PBE+U gives BrEuI in Pnma, #62 a magnetization M of 2.33 μB per atom.
DFT-r2SCAN gives bunsenite (nickel monoxide) (+0.8% biaxial strain parallel to (110)) (remark: not the ground state) a magnetization M of 1.00 μB per atom.
DFT-PBEsol predicts that MnFePtNi in Pmmm (+4.5% shear strain between [100] and [010]) has a magnetization M of 0.00 μB per atom.
DFT-r2SCAN gives AsBrCr2 in P3m1, #156 (at a pressure of 4 GPa) a magnetization M of 0.29 μB per atom.
r2SCAN+rVV10 predicts that CaMn2Pb2 in I4/mmm, #139 (alternating spin-up and spin-down (110) planes) has a magnetization M of 0.00 μB per atom.
DFT-r2SCAN predicts that CoCu3 in C2/m has a magnetization M of 0.45 μB per atom.
DFT-PBE gives Fe12Li2P7 in P-6, #174 a magnetization M of 0.47 μB per atom.
DFT (LDA) predicts that Al2Co2Pt in I4/mmm, #139 has a magnetization M of 0.49 μB per atom.
DFT-PBE gives C14 Fe2Sc (-1% biaxial strain parallel to (10-10)) a magnetization M of 0.78 μB per atom. In the lab, Fe2Sc (P63/mmc) shows a net moment of 0.773 μB/atom (at 4 K, from magnetisation isotherms, on a powder).
rSCAN gives CoCu2Sn in P-6m2, #187 (remark: not the ground state; doubtful: the run may have ended in a false, metastable or unconverged electronic or spin state) a magnetization M of 0.47 μB per atom.
DFT (LDA) gives F6NiPt in R-3, #148 ((0001) in-plane biaxial strain of +1.5%, no out-of-plane cell relaxation) a magnetization M of 0.25 μB per atom. In the lab, unstrained F6NiPt (LiSbF6 type, R-3) shows a saturation moment per atom of 0.136 μB (4.2 K, magnetization vs 1/H).
RPBE gives RuMnO4 in Cmmm (remark: doubtful) a magnetization M of 0.28 μB per atom.